Task: estimate the DFT (PBEsol) result for a free-standing 2D crystal of InSiTe3 (both in-plane lattice constants changed by -3%).
Answer: reciprocal of the direction-averaged inverse hole effective mass 0.240 m₀, total energy per atom referenced to zero strain 17.78 meV/atom and average in-plane stress (tensile positive) -2.360 N/m

Task: estimate the HSE12s result for VMoB3 (Amm2) (Amm2 order with 39% unlike pairs).
Answer: theoretical energy gap 0.0 eV

Task: estimate the DFT (r2SCAN) result for GaInMn4 (Cmmm) (remark: doubtful).
Answer: unit cell dimension b 10.12 Å

Q: What does hybrid DFT (HSE06) give for GeSi8Sn (Imm2) (uniaxially strained by -1% along [001])?
A: The theoretical direct band gap is 0.776 eV, the total energy per atom referenced to zero strain is 0.824 meV/atom and the stress along the uniaxial loading direction (positive for tension) is -1.207 GPa.

Task: estimate the DFT (r2SCAN) result for Ga2Mo (P6_222) (biaxially strained by -1.5% in the (0001) plane).
Answer: electronic density of states near the Fermi level (within about 0.4 eV) 0.388 states/eV per atom, total energy per atom referenced to zero strain 9.427 meV/atom and mean in-plane normal stress in the tension-positive convention -5.446 GPa

Q: What does MS-B86bl give for Ba2LaO6Ta (C2/m) (uniaxially strained by -0.5% along [100])?
A: The theoretical direct band gap is 3.975 eV.

Q: What does DFT (r2SCAN) give for ScAgZn4 (P63mc)?
A: The length of lattice vector a is 5.070 Å, the c-axis length is 8.497 Å, the ρ is 7.275 g cm⁻³ and the mean nearest-neighbour distance is 2.649 Å.

Task: estimate the DFT (PBEsol) result for Co2CuAl (P4/mmm).
Answer: polycrystalline P-wave velocity 6.115 km s⁻¹, aggregate shear-wave velocity V_S 3.119 km s⁻¹ and Debye temperature Θ_D from the average sound velocity 465.7 K

Task: estimate the DFT (PBEsol) result for CoFe4Mn2Ni5 (Pmm2) (uniaxially strained by -0.5% along [010]).
Answer: electronic density of states near the Fermi level (within about 0.4 eV) 1.147 states/eV per atom, spin polarization P close to the Fermi level 10.73 %, largest on-site spin moment 2.533 μB, total energy per atom referenced to zero strain 0.178 meV/atom and stress along the uniaxial loading direction (positive for tension) -1.214 GPa

Task: estimate the DFT (LDA) result for Al2WZn (I4/mmm).
Answer: electronic density of states near the Fermi level (within about 0.2 eV) 0.086 states/eV per atom

Task: estimate the DFT (PBEsol) result for CaO3Sn (I4/mcm).
Answer: E_f -2.3 eV per atom

Task: estimate the DFT (PBEsol) result for Cl6InKZn (P312).
Answer: ρ 2.920 g cm⁻³, mean nearest-neighbour distance 2.531 Å, length of lattice vector a 6.424 Å, c-axis length 6.876 Å and mean distance between the potassium site and the 6 closest atoms 3.111 Å

Q: What does M06-2X give for Ag4AlGa3Te8 (P1)?
A: The theoretical direct band gap is 4.103 eV.

Q: What does vdW-DF give for Mo3Pt4Co (Cmm2)?
A: The theoretical energy gap is 0.0 eV.

Task: estimate the DFT (r2SCAN) result for CoMoRu6 (Cmm2) (uniaxially strained by -0.8% along [010]).
Answer: longest center-to-vertex distance in the Ru coordination polyhedron 2.781 Å and avg. transverse strain ε_T 0.211 %

Task: estimate the MACE-MPA-0 (machine-learned potential) result for K2Au4AsP (C2) (I-4 order) (remark: doubtful).
Answer: average volume per atom 32 Å³ per atom

Q: What does hybrid DFT (HSE06) give for Co2FeNPt (P4/mmm) (+2% equibiaxial strain in (001), other strain components zero)?
A: The magnetic moment per atom is 1.4 Bohr magnetons per atom.

As measured, F2Mg (P42/mnm) has a shear modulus of 53.9 GPa and a Young's modulus of 137 GPa.
Q: What does GAM give for fluorite-type F2Mg?
A: The shear modulus (VRH average) is 30.09 GPa, the modulus of elasticity (Hill average) is 82.39 GPa, the elastic constant C11 is 271.1 GPa, the elastic constant C12 is 22.09 GPa and the elastic constant C44 is 4.66 GPa.

As measured, BaZrO3 (Pm-3m) has a volume of 14.73 Å³/atom (diffraction).
Q: What does PET-OMAD-S (machine-learned potential) give for BaZrO3 (P21/m)?
A: The average volume per atom is 22 Å³ per atom.

Q: What does PET-MAD-S 1.6 (machine-learned potential) give for Ca2SnZn (Fm-3m)?
A: The average volume per atom is 26 Å³ per atom.

Task: estimate the DFT (LDA) result for AuK3O2TeTl2 (P-4m2).
Answer: average volume per atom 27 Å³ per atom

Task: estimate the HISS+SOC result for InSb (P-6m2).
Answer: electronic density of states near the Fermi level (within about 0.2 eV) 0.416 states/eV per atom and Fermi velocity averaged over the Fermi surface 12.88 10⁵ m/s

Q: What does GFN1-xTB (tight binding) give for AgBr3 (R-3m)?
A: The elastic constant C11 is 27.24 GPa, the elastic constant C12 is 18.47 GPa, the elastic constant C13 is 37.74 GPa, the elastic constant C33 is 112.3 GPa and the elastic constant C44 is 0.25 GPa.

Q: What does DFT (r2SCAN) give for RhPt3 (Pm-3m) (+2.4% biaxial strain in the (001) plane, other dimensions held)?
A: The electronic density of states near the Fermi level (within about 0.2 eV) is 1.832 states/eV per atom, the Fermi velocity averaged over the Fermi surface is 3.324 10⁵ m/s, the total energy per atom referenced to zero strain is 29.45 meV/atom and the mean in-plane normal stress in the tension-positive convention is 12.21 GPa.

Q: What does DFT (PBEsol) give for ScAl4N5 (Imm2) (remark: doubtful)?
A: The reciprocal of the direction-averaged inverse hole effective mass is 1.511 m₀.

Task: estimate the DFT (PBEsol) result for LaNa2BiS4 (P-1) (-2% uniaxial strain along [001]).
Answer: CBM effective mass 0.89 m₀

Q: What does PET-OMat-S (machine-learned potential) give for CuGaSe4Sn (I-4)?
A: The average volume per atom is 26 Å³ per atom.

In experiments on Rh3Ta (Pm-3m), the volume is 14.38 Å³/atom (diffraction).
Task: estimate the DFT (r2SCAN) result for L12 Rh3Ta (Pm-3m).
Answer: average volume per atom 14 Å³ per atom

Q: What does LAK give for Li2CuIn (F-43m)?
A: The electronic density of states near the Fermi level (within about 0.2 eV) is 0.302 states/eV per atom and the Fermi velocity averaged over the Fermi surface is 10.70 10⁵ m/s.

Q: What does DFT (LDA) give for BiSbSn2Te5 (P1) (P1 configuration, 67% heteroatomic pairs) (remark: doubtful: it includes the strain energy of another functional's geometry)?
A: The energy relative to the Cm ordering is -0.854 meV/atom.

Task: estimate the mBJ result for LiAgAlInS4 (I-4).
Answer: theoretical direct band gap 2.957 eV

Task: estimate the DFT (r2SCAN) result for CsBe4As3 (P4/mmm).
Answer: length of lattice vector a 3.810 Å, c-axis length 10.41 Å, ρ 4.325 g cm⁻³ and mean nearest-neighbour distance 2.456 Å